Computed values

PBE predicts that Sn6Ge3Si (space group R3m) has a volume per atom of 31.1 Å³/atom.
GFN1-xTB (tight binding) gives TaSi5C6 (space group P3m1) (biaxially strained by +1% in the (0001) plane) a volume per atom of 11.9 Å³/atom.
r2SCAN predicts that PtPb (space group P63/mmc) has a volume per atom of 22.3 Å³/atom. In experiments on PtPb (P63/mmc), the volume is 21.49 Å³/atom (diffraction).
PBEsol gives WMoO6 (space group Fm-3m) (biaxially strained by -1.2% in the (001) plane) a volume per atom of 13.4 Å³/atom.
vdW-DF2 gives wurtzite gallium nitride (space group P63mc) (biaxially strained by +1.5% in the (0001) plane) a volume per atom of 12.9 Å³/atom. As measured, unstrained GaN (P63mc) has a volume of 11.52 Å³/atom (diffraction).
r2SCAN predicts that cupric oxide (space group P42/mmc) (biaxially strained by -0.8% in the (001) plane) has a volume per atom of 10.7 Å³/atom. Measurements on unstrained CuO (C2/c) find a volume of 10.13 Å³/atom (diffraction).
PBEsol predicts that Cu5NiSn2 (space group Amm2) (biaxially strained by -1% in the (010) plane) has a volume per atom of 13.5 Å³/atom.
PET-OMAD-S+D3(BJ) (machine-learned potential) predicts that kochkarite (PbBi4Te7) (biaxially strained by -0.75% in the (0001) plane) has a volume per atom of 31.4 Å³/atom.
PBE+U predicts that MgEu4Rh (space group F-43m) has a volume per atom of 33.9 Å³/atom.
PBE+D3(BJ) predicts that BaMg2P2 (space group P-3m1) (biaxially strained by +2.4% in the (10-10) plane) has a volume per atom of 25.2 Å³/atom.
PBE predicts that Ag3Cu2In (space group P-6m2) (biaxially strained by +1.5% in the (0001) plane) has a volume per atom of 17.3 Å³/atom.
MACE-MPA-0 (machine-learned potential) predicts that ZrGeN2 (space group P4/mmm) has a volume per atom of 12.3 Å³/atom.
PBEsol predicts that CSi3O8 (space group C2/m) has a volume per atom of 7.7 Å³/atom.
PBEsol gives RuCoAl2 (space group P4/mmm) (-1% uniaxial strain along [110]) a volume per atom of 12.3 Å³/atom.
SevenNet-0 (machine-learned potential) predicts that tantalum pentoxide (space group I4/mmm) has a volume per atom of 19.3 Å³/atom. When Ta2O5 (Pmmm) is measured, the volume is 12.73 Å³/atom (diffraction).
PBEsol predicts that In5PAs2Sb2 (space group Cm) has a volume per atom of 30.0 Å³/atom.
PBE gives Ga2InBi3 (space group P-3m1) a volume per atom of 28.4 Å³/atom.
PBEsol gives BaSrNiAsO6 (space group P4/nmm) a volume per atom of 11.5 Å³/atom.
PBE gives Be3ZnO4 (space group I-42m) (biaxially strained by +1.5% in the (001) plane) a volume per atom of 8.3 Å³/atom.
r2SCAN predicts that tellurium (space group Pmma) has a volume per atom of 32.8 Å³/atom. Experimentally, Te (P3121) has a volume of 33.94 Å³/atom (diffraction).
PET-OMat-S (machine-learned potential) gives HfTi3O8 (space group C2/m) (biaxially strained by +2.4% in the (001) plane) a volume per atom of 11.4 Å³/atom.
PBEsol predicts that Ba4Ti2PtO10 (space group Cmce) (+1% uniaxial strain along [010]) has a volume per atom of 14.7 Å³/atom. Experiment gives unstrained Ba4Ti2PtO10 (Cmce) a volume of 14.81 Å³/atom (diffraction).
EAM (force field) predicts that CoPtCu6 (space group P-6m2) has a volume per atom of 11.7 Å³/atom.
PET-MAD-S 1.6 (machine-learned potential) predicts that 14H-silicon carbide (space group P3m1) has a volume per atom of 10.4 Å³/atom. Measurements on it find a volume of 10.35 Å³/atom (diffraction).